Compound & Symmetry & System & Functional & Calculated E$_g$ (direct) [eV] & experimental value \\
\hline
MgCdGe$_2$O$_6$ & R3 & constrained to the MgCdSn$_2$O$_6$ lattice & HSE06@PBE & 2.672 & - \\
SrCaHf$_2$O$_6$ & P4/mmm & P = 6 GPa & DFT (LDA) & 3.748 & - \\
ordered Sc$_{0.5}$In$_{0.5}$N & R-3m & under biaxial strain of -1% in the (0001) plane & DFT-PBEsol & 2.598 & - \\
Mg$_4$Bi$_2$O$_9$ & P-3c1 & - & DFT-PBE & 1.234 & - \\
PbHgSSe & P3m1 & - & HSEsol & 1.166 & - \\
ordered Hf$_{0.25}$Zr$_{0.75}$O$_2$ & Amm2 & under biaxial strain of +1% in the (010) plane & HSE06@PBE & 6.226 & - \\
SiO2 & C2/c & -0.8% biaxial strain in the (010) plane & mBJ & 8.537 & unstrained SiO2 (P42/mnm): optical gap = 8.75 eV (single crystal, 290 K, optical absorption threshold) \\
Li$_2$PbO$_2$ & C2/c & - & PBE0 & 4.221 & - \\
Cd2BiTaO6 & R-3 & -1% biaxial strain in the (0001) plane & DFT-PBE & 2.080 & - \\
ilmenite-type zinc metatitanate & R-3 & - & DFT-PBEsol & 3.051 & band gap = 3.1 eV \\
Tl2Al2SSe3 & P3m1 & -1.6% uniaxial strain along [1-100] & DFT-HSE06 & 1.316 & - \\
CaLaScO$_4$ & I4mm & - & DFT-HSE06 & 3.963 & - \\
Ga4Se3S & - & sheet & DFT-PBEsol & 2.264 & - \\
MgZnSn$_2$O$_6$ & R3 & - & HSE06@PBE & 3.897 & - \\
rocksalt magnesium sulfide & Fm-3m & P = 5 GPa & r2SCAN+D3(BJ)-ATM & 5.246 & - \\
ordered Hg$_{0.5}$Zn$_{0.5}$S & P6$_3$mc & - & DFT (LDA) & 0.478 & - \\